Simulation summary

[rSCAN] Ba2SnTiO6 in No. 225: formation enthalpy = -2.99 eV per atom
[PBE+D3(BJ)] NbTiS4 in P-3m1: formation enthalpy = -1.28 eV per atom
[rev-vdW-DF2] Re2WMoTe8 in No. 6 (remark: doubtful: it includes the strain energy of another functional's geometry): formation enthalpy = -0.05 eV per atom
[LAK] Tl3Cu5O4 in No. 5 (remark: doubtful: it includes the strain energy of another functional's geometry): formation enthalpy = -0.65 eV per atom
[LAK] defect chalcopyrite HgIn2Te4 (remark: doubtful: it includes the strain energy of another functional's geometry): formation enthalpy = -0.37 eV per atom
[PET-MAD-S 1.6 (machine-learned potential)] Pb3Hg3Se2Te4 in No. 156: formation enthalpy = -0.30 eV per atom
[PET-MAD-S 1.6 (machine-learned potential)] PbZnSeTe in No. 160: formation enthalpy = -0.51 eV per atom
[PBE] Fe2Ag3Cu2Ga in No. 47: formation enthalpy = 0.24 eV per atom
[r2SCAN] NbNF in No. 65 (remark: doubtful: it includes the strain energy of another functional's geometry): formation enthalpy = -1.60 eV per atom
[LAK] 4H-ZnS (remark: doubtful: it includes the strain energy of another functional's geometry): formation enthalpy = -1.10 eV per atom; vs experiment: ZnS (F-43m): formation enthalpy -206.1 kJ/mol
[PBE+U] AgCoHf2F11 in C2/m: formation enthalpy = -3.43 eV per atom
[PBE] Fe2Ni in P-3m1: formation enthalpy = 0.05 eV per atom
[PET-MAD-S 1.6 (machine-learned potential)] ZrCuGa2 in P4/nmm: formation enthalpy = -0.38 eV per atom
[PBE] Au2AgSn in No. 38 (remark: doubtful: it includes the strain energy of another functional's geometry): formation enthalpy = -0.04 eV per atom
[revPBE] InAuO in Cmme: formation enthalpy = -0.24 eV per atom
[rVV10] Ge2SSe in No. 31: formation enthalpy = -0.34 eV per atom